Simulation summary

With Boltzmann equation in the hybrid HSE06, we obtain for monoclinic CsRbBi2 in #14 (temperature: 300) a HSE06 lattice thermal conductivity κ_lat at 300 K, averaged over x, y and z of 0.25 W m⁻¹ K⁻¹, a HSE06-BTE phonon thermal conductivity at 300 K, minimised over all directions of 0.21 W m⁻¹ K⁻¹, a ratio of maximum to minimum directional lattice thermal conductivity at 300 K from the Boltzmann transport equation with HSE06 of 1.57, an average phonon linewidth-to-frequency ratio at 300 K from the Boltzmann transport equation with HSE06 of 5.12 % and a fractional contribution of the wave-like channel to κph at T = 300 K (BTE, HSE06 force constants) of 23.33 %.
Calculations on monoclinic Cs2SrGeO4 in #14 (temperature: 300) with Boltzmann equation in the hybrid HSE06 yield a HSE06 lattice thermal conductivity κ_lat at 300 K, averaged over x, y and z of 0.64 W m⁻¹ K⁻¹, a HSE06-BTE phonon thermal conductivity at 300 K, minimised over all directions of 0.59 W m⁻¹ K⁻¹, a ratio of maximum to minimum directional lattice thermal conductivity at 300 K from the Boltzmann transport equation with HSE06 of 1.14, an average phonon linewidth-to-frequency ratio at 300 K from the Boltzmann transport equation with HSE06 of 6.90 % and a fractional contribution of the wave-like channel to κph at T = 300 K (BTE, HSE06 force constants) of 46.47 %.
Calculations on orthorhombic GeSiO4 in #65 (temperature: 300) with Boltzmann equation in the hybrid HSE06 yield a HSE06 lattice thermal conductivity κ_lat at 300 K, averaged over x, y and z of 53.6 W m⁻¹ K⁻¹, a HSE06-BTE phonon thermal conductivity at 300 K, minimised over all directions of 41.56 W m⁻¹ K⁻¹, a ratio of maximum to minimum directional lattice thermal conductivity at 300 K from the Boltzmann transport equation with HSE06 of 1.69, an average phonon linewidth-to-frequency ratio at 300 K from the Boltzmann transport equation with HSE06 of 0.71 % and a fractional contribution of the wave-like channel to κph at T = 300 K (BTE, HSE06 force constants) of 0.68 %.
With Boltzmann equation in the hybrid HSE06, we obtain for rhombohedral Mg2Sc3AlS8 in #166 (temperature: 300) a HSE06 lattice thermal conductivity κ_lat at 300 K, averaged over x, y and z of 9 W m⁻¹ K⁻¹, a HSE06-BTE phonon thermal conductivity at 300 K, minimised over all directions of 8.84 W m⁻¹ K⁻¹, a ratio of maximum to minimum directional lattice thermal conductivity at 300 K from the Boltzmann transport equation with HSE06 of 1.03, an average phonon linewidth-to-frequency ratio at 300 K from the Boltzmann transport equation with HSE06 of 1.52 % and a fractional contribution of the wave-like channel to κph at T = 300 K (BTE, HSE06 force constants) of 4.39 %.
With Boltzmann equation in the hybrid HSE06, we obtain for orthorhombic MgAl2SiN4 in #31 (temperature: 300) a HSE06 lattice thermal conductivity κ_lat at 300 K, averaged over x, y and z of 103.2 W m⁻¹ K⁻¹, a HSE06-BTE phonon thermal conductivity at 300 K, minimised over all directions of 99.87 W m⁻¹ K⁻¹, a ratio of maximum to minimum directional lattice thermal conductivity at 300 K from the Boltzmann transport equation with HSE06 of 1.08, an average phonon linewidth-to-frequency ratio at 300 K from the Boltzmann transport equation with HSE06 of 0.29 % and a fractional contribution of the wave-like channel to κph at T = 300 K (BTE, HSE06 force constants) of 0.29 %.
With Boltzmann equation in the hybrid HSE06, we obtain for orthorhombic PdPtS2 in #47 (temperature: 300) a HSE06 lattice thermal conductivity κ_lat at 300 K, averaged over x, y and z of 66.0 W m⁻¹ K⁻¹, a HSE06-BTE phonon thermal conductivity at 300 K, minimised over all directions of 53.04 W m⁻¹ K⁻¹, a ratio of maximum to minimum directional lattice thermal conductivity at 300 K from the Boltzmann transport equation with HSE06 of 1.65, an average phonon linewidth-to-frequency ratio at 300 K from the Boltzmann transport equation with HSE06 of 0.20 % and a fractional contribution of the wave-like channel to κph at T = 300 K (BTE, HSE06 force constants) of 0.00 %.
With Boltzmann equation in the hybrid HSE06, we obtain for tetragonal Ga2SiS in #122 (temperature: 300) a HSE06 lattice thermal conductivity κ_lat at 300 K, averaged over x, y and z of 12.2 W m⁻¹ K⁻¹, a HSE06-BTE phonon thermal conductivity at 300 K, minimised over all directions of 11.81 W m⁻¹ K⁻¹, a ratio of maximum to minimum directional lattice thermal conductivity at 300 K from the Boltzmann transport equation with HSE06 of 1.10, an average phonon linewidth-to-frequency ratio at 300 K from the Boltzmann transport equation with HSE06 of 1.55 % and a fractional contribution of the wave-like channel to κph at T = 300 K (BTE, HSE06 force constants) of 1.45 %.
Calculations on monoclinic Pt2GeP2S in #7 (temperature: 300) with Boltzmann equation in the hybrid HSE06 yield a HSE06 lattice thermal conductivity κ_lat at 300 K, averaged over x, y and z of 44.3 W m⁻¹ K⁻¹, a HSE06-BTE phonon thermal conductivity at 300 K, minimised over all directions of 43.06 W m⁻¹ K⁻¹, a ratio of maximum to minimum directional lattice thermal conductivity at 300 K from the Boltzmann transport equation with HSE06 of 1.08, an average phonon linewidth-to-frequency ratio at 300 K from the Boltzmann transport equation with HSE06 of 0.17 % and a fractional contribution of the wave-like channel to κph at T = 300 K (BTE, HSE06 force constants) of 0.12 %.
With Boltzmann equation in the hybrid HSE06, we obtain for orthorhombic CsAgCuNbTe4 in #40 (temperature: 300) a HSE06 lattice thermal conductivity κ_lat at 300 K, averaged over x, y and z of 0.26 W m⁻¹ K⁻¹, a HSE06-BTE phonon thermal conductivity at 300 K, minimised over all directions of 0.13 W m⁻¹ K⁻¹, a ratio of maximum to minimum directional lattice thermal conductivity at 300 K from the Boltzmann transport equation with HSE06 of 3.05, an average phonon linewidth-to-frequency ratio at 300 K from the Boltzmann transport equation with HSE06 of 5.00 % and a fractional contribution of the wave-like channel to κph at T = 300 K (BTE, HSE06 force constants) of 25.13 %.
With Boltzmann equation in the hybrid HSE06, we obtain for chalcopyrite zinc germanium nitride (temperature: 300) a HSE06 lattice thermal conductivity κ_lat at 300 K, averaged over x, y and z of 65.5 W m⁻¹ K⁻¹, a HSE06-BTE phonon thermal conductivity at 300 K, minimised over all directions of 62.99 W m⁻¹ K⁻¹, a ratio of maximum to minimum directional lattice thermal conductivity at 300 K from the Boltzmann transport equation with HSE06 of 1.12, an average phonon linewidth-to-frequency ratio at 300 K from the Boltzmann transport equation with HSE06 of 0.64 % and a fractional contribution of the wave-like channel to κph at T = 300 K (BTE, HSE06 force constants) of 0.46 %.
Calculations on monoclinic CaCo2MnO6 in #8 (temperature: 300) with Boltzmann equation in the hybrid HSE06 (remark: without scattering by spins) yield a HSE06 lattice thermal conductivity κ_lat at 300 K, averaged over x, y and z of 30.2 W m⁻¹ K⁻¹, a HSE06-BTE phonon thermal conductivity at 300 K, minimised over all directions of 9.01 W m⁻¹ K⁻¹ and a ratio of maximum to minimum directional lattice thermal conductivity at 300 K from the Boltzmann transport equation with HSE06 of 4.69.
Calculations on 15R-zinc sulphide (temperature: 300) with Boltzmann equation in the hybrid HSE06 yield a HSE06 lattice thermal conductivity κ_lat at 300 K, averaged over x, y and z of 29.9 W m⁻¹ K⁻¹, a HSE06-BTE phonon thermal conductivity at 300 K, minimised over all directions of 29.64 W m⁻¹ K⁻¹, a ratio of maximum to minimum directional lattice thermal conductivity at 300 K from the Boltzmann transport equation with HSE06 of 1.01, an average phonon linewidth-to-frequency ratio at 300 K from the Boltzmann transport equation with HSE06 of 1.91 % and a fractional contribution of the wave-like channel to κph at T = 300 K (BTE, HSE06 force constants) of 0.65 %. In experiments on ZnS (F-43m), the thermal conductivity is 27 W/(m K) (300 K).